Simulation summary

trigonal ordered SbTe₀.₅Se₀.₅ (space group P3m1)
functional: SevenNet-0+D3(BJ) (machine-learned potential)
bulk modulus B: 42 GPa

TiSiO4 (space group Cmmm)
functional: PBE
bulk modulus B: 236 GPa

cubic MnFePtAl (space group F4̄3m)
functional: MACE-MPA-0 (machine-learned potential)
bulk modulus B: 182 GPa

tetragonal Ba₂O₃ (space group I4₁md)
functional: PBE+D3
bulk modulus B: 57 GPa

tetragonal Ba₂NbSnO₆ (space group P4/mmm)
functional: SevenNet-0 (machine-learned potential)
bulk modulus B: 116 GPa

monoclinic indium(II) telluride (InTe) (space group C2/m)
functional: PBE+D3(BJ)
bulk modulus B: 30 GPa
experimental value: InTe (I4/mcm): bulk modulus 28.7 GPa (high-pressure diffraction)

tetragonal TlGaSb₂ (space group P4̄m2)
functional: vdW-DF-cx
bulk modulus B: 39 GPa

rhombohedral ordered HgSe₀.₂₅Te₀.₇₅ (space group R3m)
functional: PBE
bulk modulus B: 36 GPa

Ga3Al2As2Sb3 (space group Imm2)
functional: PET-MAD-S 1.6+D3(BJ) (machine-learned potential)
bulk modulus B: 58 GPa

B1 hafnium(III) nitride
functional: BLYP
bulk modulus B: 249 GPa
experimental value: bulk modulus 260 GPa

tetragonal Ba₂SrHf₃O₉ (space group P4/mmm)
functional: MACE-MPA-0 (machine-learned potential)
bulk modulus B: 161 GPa

trigonal Sn₃SSeTe (space group P3m1)
functional: r²SCAN
bulk modulus B: 34 GPa

monoclinic Zr₂TaCo₃ (space group Cm)
functional: EAM (force field)
remark: doubtful: it relaxed to a cell whose proportions differ from the given one's by over 8%
bulk modulus B: 136 GPa

K2TaVO6 (space group Fm-3m)
functional: r²SCAN
bulk modulus B: 201 GPa

Os2BSb (space group P21)
functional: SevenNet-l3i5 (machine-learned potential)
remark: doubtful: it relaxed to a cell whose proportions differ from the given one's by over 8%
bulk modulus B: 176 GPa

zinc-blende hafnium(IV) carbide
functional: LDA
bulk modulus B: 173 GPa
experimental value: HfC (Fm-3m): bulk modulus 241 GPa (298 K)